Calculated properties

compound; space group; case; measured; method; remark; result
AlCoGe; #129; -; -; vdW-DF3-opt2; -; average DOS within approximately ±0.4 eV of the Fermi level 0.624 states/eV per atom
Ga2NSb; P3m1; at 5 GPa; -; r²SCAN; -; frequency of the lowest Γ-point optical mode (negative values denote imaginary frequencies) 36.77 cm-1
HgMgTe3Zn; #44; shear strain of +5.4% between the [010] and [001] directions; -; MS-B86bl; -; electron band mass 0.08 m0
epsilon-Pu; -; -; -; OFR2; not the ground state; "average DOS within approximately ±0.2 eV of the Fermi level 5.260 states/eV per atom; avg. Fermi velocity vF 1.715 10⁵ m/s; spin polarisation of the electronic states near the Fermi level 77.65 %; maximum site-projected spin moment 5.340 Bohr magnetons; ΔE (vs. P21/m phase) 843.4 meV atom⁻¹"
Co3Pd5; #123; -; -; PBEsol+DMFT; -; "largest long-lived d-shell local moment in the paramagnetic state 1.853 Bohr magnetons; largest equal-time local magnetic moment of any d shell 1.983 Bohr magnetons"
Cu2TeBr6; R-3; -; -; r2SCAN+D3(BJ); -; frequency of the lowest Γ-point optical mode (negative values denote imaginary frequencies) 45.20 cm-1
AgCaSb; #187; -; AgCaSb (Pnma): volume = 24.75 Å³/atom (diffraction); PET-OMat-S (machine-learned potential); -; cell volume per atom 26.4 Å^3/atom
AlCoNb4W2; #166; -; -; GGA-PBEsol; -; cell volume per atom 16.0 Å^3/atom